Simulation summary

cubic MoNb (Pm-3m, No. 221) by PBEsol → c-axis resistivity–mean free path product 6.196 10⁻¹⁶ Ω m²
Ga2AlSb3 (P3m1), +2% biaxial strain in the (10-10) plane, other dimensions held by PET-MAD-S 1.6 (machine-learned potential) → lowest zone-centre optic mode frequency (negative when imaginary) 30.92 1/cm
α-tungsten monocarbide, (0001) in-plane biaxial strain of -4.5%, no out-of-plane cell relaxation by r²SCAN → D(E) averaged from about 0.2 eV below to about 0.2 eV above E_F 0.137 states/eV per atom
Tl2CdGeTe4 (I-42m) by PBEsol → atomic volume 30.2 Å³ per atom; vs expt.: volume 31.08 Å³/atom (175 K, diffraction)
MoSSe, isolated sheet by PBEsol (remark: doubtful) → ionization potential (IP) 5.32 eV
Ga4Te2SeS, sheet, -2.4% biaxial strain in its plane by HSE06@PBE → computed minimum direct energy gap 2.187 eV
tetragonal IrRh4Fe5 (P4/m, No. 83) by PBE → D(E) averaged from about 0.2 eV below to about 0.2 eV above E_F 0.967 states/eV per atom, spin polarization around the Fermi energy -77.50 %, largest local magnetic moment (spin contribution) 3.265 μB
tetragonal Al5Rh2Ru3 (P4/mmm, No. 123), (100) in-plane biaxial strain of -1% by PBE (remark: doubtful: it includes the strain energy of another functional's geometry) → strain energy per atom 10.38 meV per atom
MnSe (R-3m), +2% biaxial strain in the (0001) plane by MACE-MPA-0 (machine-learned potential) → atomic volume 20.5 Å³ per atom; vs expt.: unstrained MnSe (P63mc): volume 24.70 Å³/atom (diffraction)
TiBr3 (titanium(III) bromide), isolated sheet, biaxial in-plane strain ε = -1.5% by PBEsol → magnetic moment per atom 0.25 μB/atom
Sn3GeS8, isolated sheet, ε_xx = +3%, other strain components zero, x ∥ shortest lattice vector by PBE → strain energy per atom 7.134 meV per atom, 2D uniaxial stress σ (positive in tension) 1.877 N/m
trigonal AlBaGeH (P3m1, No. 156), uniaxial [0001] strain of -2.25% by r²SCAN → atomic volume 21.3 Å³ per atom; vs expt.: unstrained AlBaGeH (P3m1): volume 21.32 Å³/atom (300 K, diffraction)